Simulation summary

We ran PBE+rVV10L on Sn₂TlLiAs₄ in I4̄ (3 GPa) (remark: doubtful: the gap is so narrow that the bands may be crossed or inverted) and found that its calculated direct gap E_g,dir is 0.129 eV. When Ge₂SiN₄ in Cc (-4.5% (010) biaxial strain, out-of-plane dimension fixed) is calculated with DFT-PBEsol, the calculated direct gap E_g,dir is 3.138 eV. When cubic double perovskite TaBiBa₂O₆ (ε_[111] = +2%, uniaxial) is calculated with DFT-PBEsol, the a-axis lattice constant is 8.583 Å, the density is 7.993 g/cm3, the ⟨d_NN⟩ is 2.214 Å, the minimum first-shell coordination distance d_min of O is 1.983 Å, the longest O–X distance (X = first-shell neighbor) is 1.983 Å and the mean strain normal to the load axis is -0.787 %. We ran rev-vdW-DF2 on ordered AlSe₀.₅S₀.₅ in P6̄m2 and found that its density is 2.907 g/cm3, its ⟨d_NN⟩ is 2.396 Å, its a-axis lattice constant is 3.669 Å, its unit-cell parameter c is 16.16 Å and its ⟨d_NN⟩ (Al site, 4-fold coordination) is 2.442 Å. When a nanosheet of Sn₃VS₈ (in-plane strain: +1.5%, biaxial) is calculated with DFT-PBE (remark: doubtful: the cells may be in different spin or electronic states, so their differences needn't come from the stated change), the DOS within ~0.2 eV of E_F is 0.316 states/eV per atom, the near-E_F spin polarization is 95.79 % and the maximum spin magnetic moment on a single atom is 0.840 μB. We ran hybrid DFT (HSE06) on WMo₂O₉ in P3̄m1 (2.5 GPa) and found that its calculated E_gap is 1.09 eV. When PbAu₂S₃ in Cc (uniaxial ε_[010] = +1%, ε_⊥ = 0) is calculated with optB86b-vdW, the hole eff. mass (directional harmonic avg.) is 0.367 mₑ. We ran DFT (r2SCAN) on BiMnNa in P4/nmm (+1.5% equibiaxial strain in (110)) (remark: doubtful: the result may have an error that comes from the set-up or the analysis) and found that its electron band mass is 1.02 mₑ. When Bi₆YNa in P4/mmm (-2% equibiaxial strain in (001)) is calculated with DFT-PBEsol, the DOS within ~0.2 eV of E_F is 0.484 states/eV per atom and the mean in-plane stress σ_∥ (positive = tensile) is -1.114 GPa. We ran DFT-PBEsol on MoTa in Cmmm and found that its S-wave velocity of the polycrystalline material is 2.476 km/s and its Debye temperature from elastic wave velocities is 326.2 K. We ran MACE-MPA-0 (machine-learned potential) on KNbSe3 in R3m (remark: doubtful: the cell is unstable against strain in DFT) and found that its elastic constant C11 is 46.11 GPa, its elastic constant C12 is 32.35 GPa, its elastic constant C13 is 16.74 GPa, its elastic constant C33 is 36.94 GPa and its elastic constant C44 is -8.54 GPa. We ran DFT-PBEsol on BiAlCa₂O₆ in Fm3̄m (6 GPa) and found that its electron band mass is 0.25 mₑ. When Al3Ga4As7 in R3m is calculated with PET-MAD-S 1.6 (machine-learned potential), the Hill shear modulus is 40.00 GPa and the Hill-averaged Young's modulus is 99.85 GPa. When cubic LAO (+2% equibiaxial strain in (001)) is calculated with DFT-PBE, the total energy per atom referenced to zero strain is 9.140 meV/atom and the mean in-plane stress σ_∥ (positive = tensile) is 6.566 GPa. We ran DFT-PBEsol on brownmillerite Sr2In2O5 in Ima2 and found that its density is 5.801 g/cm3, its ⟨d_NN⟩ is 2.159 Å, its a-axis lattice constant is 15.71 Å, its lattice constant b is 6.063 Å, its unit-cell parameter c is 5.829 Å and its ⟨d_NN⟩ (Sr site, 7-fold coordination) is 2.630 Å. When it is measured, a = 15.84, b = 6.049, c = 5.81 Å (diffraction, on the paper's own axes). We ran PET-OMAD-S (machine-learned potential) on CaF2 in Fm-3m and found that its Hill shear modulus is 43.43 GPa, its Hill-averaged Young's modulus is 110.9 GPa, its elastic constant C11 is 164.7 GPa, its elastic constant C12 is 41.74 GPa, its elastic constant C44 is 34.31 GPa and its Poisson's ratio (Voigt–Reuss–Hill average) is 0.277. As measured, CaF2 (Fm-3m) has a shear modulus of 42 GPa (cubic, 293 K, polycrystal average from single-crystal data), a Young's modulus of 111 GPa (polycrystal), a C11 of 164.94 GPa (fluorite, single crystal, 295.5 K, adiabatic), a C12 of 44.8 GPa (single crystal), a C44 of 33.9 GPa (293 K) and a Poisson's ratio of 0.29 (cubic, polycrystal, 293 K). We ran GW (G0W0 from LDA) on rock-salt cesium bromide in Fm3̄m and found that its calculated direct gap E_g,dir is 6.756 eV. As measured, CsBr (CsCl type, Pm-3m) has a band gap of 7.3 eV (mostly low-temperature values). When Zr4Fe4Si5P2 in I4/mmm is calculated with DFT-PBE, the formation energy from the elements is -0.78 eV/atom. When Nb3Co4Si7 in Cmcm is calculated with DFT-PBE, the net magnetization is 0.00 Bohr magnetons per atom. We ran DFT-PBEsol on Ni₂Pd₃PtSi₃ in Amm2 (uniaxial ε_[001] = +2%, ε_⊥ = 0) and found that its DOS within ~0.2 eV of E_F is 0.216 states/eV per atom, its total energy per atom referenced to zero strain is 4.486 meV/atom and its tension-positive uniaxial stress is 5.451 GPa. We ran DFT (r2SCAN) on CaBAs in C2/m (-3.6% equibiaxial strain in (001)) and found that its longest As–X distance (X = first-shell neighbor) is 2.723 Å and its out-of-plane strain ε_⊥ for the (001) orientation is 4.620 %. We ran LAK on Ag6InSn in P4/mmm and found that its atomic volume is 20.7 A^3/atom. We ran DFT-PBE on InCuPI in I2₁2₁2₁ and found that its atomic volume is 28.1 A^3/atom. When lanthanum scandate (LaScO₃) in P6₃/mmc (ε_[0001] = +1%, uniaxial) is calculated with DFT-PBEsol, the mean strain normal to the load axis is -0.314 %. We ran GW (G0W0 from PBE) on ordered SnS₁.₅Se₀.₅ in Cm (+1.5% equibiaxial strain in (100)) and found that its calculated direct gap E_g,dir is 1.673 eV. When ordered Zr₀.₂₅Hf₀.₇₅Si₂ in Amm2 is calculated with SevenNet-l3i5 (machine-learned potential), the Hill shear modulus is 70.56 GPa, the Hill-averaged Young's modulus is 179.1 GPa, the Poisson's ratio (Voigt–Reuss–Hill average) is 0.269, the longitudinal wave velocity of the polycrystalline aggregate is 5.598 km/s, the S-wave velocity of the polycrystalline material is 3.146 km/s and the Debye temperature from elastic wave velocities is 409.1 K. When Ta2NbN3 in P-6 is calculated with revPBE, the DOS within ~0.2 eV of E_F is 0.102 states/eV per atom. We ran SevenNet-0 (machine-learned potential) on Ni₂PCl in P4̄m2 (remark: doubtful: it relaxed to a cell whose proportions differ from the given one's by over 8%) and found that its formation energy from the elements is -0.28 eV/atom. When ordered W₀.₅Mo₀.₅O₃ in P4mm is calculated with DFT-PBEsol (remark: doubtful), the minimum first-shell coordination distance d_min of Mo is 1.701 Å. When Pb₅C₂Ge₃ in I4̄m2 is calculated with DFT (r2SCAN) (remark: doubtful: it includes the strain energy of another functional's geometry), the formation energy from the elements is 0.80 eV/atom. When a sheet of CoCl2 (+0.5% uniaxial strain in its plane, at right angles to a shortest lattice vector) is calculated with DFT-PBE, the net magnetization is 1.00 Bohr magnetons per atom. When Li₆PBi in P6̄m2 (-1.5% equibiaxial strain in (0001)) is calculated with PET-OMAD-S (machine-learned potential), the atomic volume is 16.9 A^3/atom.